Simulation summary

orthorhombic NiCuAl in Imma, 3 GPa | r²SCAN | volume 12 Å3/atom
rock-salt stannous sulfide in Fm-3m, 1.5 GPa | r²SCAN | volume 24 Å3/atom; vs expt.: SnS (Fm-3m) at ambient pressure: volume = 24.39 Å³/atom (diffraction)
monoclinic TeO2 (tellurium(IV) oxide) in C2 | rev-vdW-DF2 | volume 15 Å3/atom; vs expt.: TeO2 (P41212): volume = 14.66 Å³/atom (diffraction)
monoclinic Ru2P2SeS in P21 | HSE | volume 15 Å3/atom
orthorhombic BaCa3Te4 in Cmmm | MS-PBEl | volume 36 Å3/atom
Ga2Se3 in R-3 | GGA-PBEsol | volume 22 Å3/atom; vs expt.: Ga2Se3 (Cc): volume = 24.56 Å³/atom (diffraction)
tetragonal Ag2CuPbSe4 in I-4 | r²SCAN | volume 26 Å3/atom
tetragonal FeNiAl2 in P4/mmm | r²SCAN-L | volume 12 Å3/atom
trigonal NiCuAl4 in P3m1 | EAM (force field) (remark: doubtful: it relaxed to a cell whose proportions differ from the given one's by over 8%) | volume 15 Å3/atom
tetragonal W5Cu in P4/mmm | HSE | volume 15 Å3/atom
BaHfSb2O8 in P-3m1 | MACE-MPA-0+D3(BJ) (machine-learned potential) | volume 18 Å3/atom
orthorhombic Hf3NbO8 in Cmmm, -1% strain applied along the [001] axis | GGA-PBEsol | volume 11 Å3/atom
monoclinic Ti4MoWSe2Te10 in Cm, -1% strain applied along the [010] axis | rVV10 | volume 27 Å3/atom
monoclinic Te3Se4 in C2/m, 1.5 GPa | vdW-DF3-opt2 | volume 28 Å3/atom
cubic CeIr3B in Pm-3m | MACE-MPA-0 (machine-learned potential) | volume 16 Å3/atom
D019 Ni3Sn, 8 GPa | PET-OMat-S (machine-learned potential) | volume 12 Å3/atom; vs expt.: Ni3Sn (P63/mmc) at ambient pressure: volume = 12.89 Å³/atom (diffraction)
monoclinic KRuO3 in P21/m | SevenNet-0 (machine-learned potential) | volume 15 Å3/atom
In3Se2S in P3m1, at 1.5 GPa | rev-vdW-DF2 | volume 27 Å3/atom
CaI2 in Pnma | HSEsol+SOC | volume 41 Å3/atom
Tl-2212 (Ba2CaCu2Tl2O8), +2.4% strain applied along the [100] axis | r²SCAN | volume 15 Å3/atom; vs expt.: unstrained Ba2CaCu2Tl2O8 (I4/mmm): volume = 14.52 Å³/atom (diffraction)
scheelite-type barium molybdate(VI) | PET-OMat-S (machine-learned potential) | volume 17 Å3/atom; vs expt.: volume = 16.67 Å³/atom (298 K, diffraction)
rhombohedral MnAl2TiO6 in R3 | GGA-PBEsol (remark: not the ground state) | volume 9 Å3/atom
monoclinic K2Al2S3Te in C2 | PET-OMat-S (machine-learned potential) | volume 29 Å3/atom
MgY2O4 in Cmce | r²SCAN | volume 12 Å3/atom